| Formula | Symmetry | Case | Functional | Result | expt. |
|---|---|---|---|---|---|
| AgCr2Te4 | Fd-3m | - | r2SCAN+rVV10 | cell volume per atom 26.6 A^3/atom | volume 26.25 Å³/atom (diffraction) |
| La2CuAuAl6(1 0 0) slab | P4mm | LaCuAl3 termination above LaAuAl3 and, on the other side, LaAuAl3 termination above LaCuAl3 | r2SCAN | surface energy averaged over both terminations 1.33 J m⁻²; average of the principal surface stresses (mean of both faces, tension positive) 1.6 N/m | - |
| NaMg(SO4)F(1 1 0) slab | C2/c | O termination above NaSO, from the bulk band edges | HSE06 | IP 9.36 eV | - |
| Cu2CdSiTeSe3(1 1 0) slab | Cm | half a layer of Cd termination above Se, from the bulk band edges | r2SCAN | IP 5.01 eV | - |